Calculated properties

When monoclinic Li₂CdSiS₂Se₂ in #9 ((001)-plane biaxial strain: +0.75%) is calculated with HSE, the computed E_g (direct) is 2.993 eV.
When tetragonal Cu₂MoTe₄ in #121 is calculated with GW (G0W0@HSE06), the computed E_g (direct) is 1.020 eV.
When rhombohedral CIn₄Cl₆O in #160 is calculated with HSE, the computed E_g (direct) is 2.933 eV.
When stannite Cu₂HgSnTe₄ (uniaxial strain ε = +2.4% along [001]) is calculated with HSE, the computed E_g (direct) is 0.321 eV.
When monoclinic Sr₂CaO₂I₂ in #12 is calculated with RS-DDH, the computed E_g (direct) is 5.141 eV.
We ran TPSS on orthorhombic BaPbSn₂O₆ in #25 ((010)-plane biaxial strain: -1.5%) and found that its computed E_g (direct) is 2.233 eV.
We ran GLLB-SC on B4P3As in I-42m and found that its computed E_g (direct) is 1.886 eV.
We ran HSE on Zr2Ag2ZnF14 in C2/m and found that its computed E_g (direct) is 1.381 eV.
When Sc2Ge2O7 in C2/m (at 9 GPa) is calculated with GW (G0W0@HSE06), the computed E_g (direct) is 7.590 eV.
We ran HSE12 on hexagonal ScSeF in #186 and found that its computed E_g (direct) is 3.335 eV.
We ran M08-SO on molybdic anhydride-II (uniaxial strain ε = -1.5% along [100]) and found that its computed E_g (direct) is 7.064 eV. Experiment gives MoO3 (orthorhombic alpha-MoO3, Pnma) a smallest direct gap of 3.2 eV (nanostructure, diffuse reflectance spectroscopy).
We ran AM05 on SrH2 in P63/mmc and found that its computed E_g (direct) is 2.686 eV.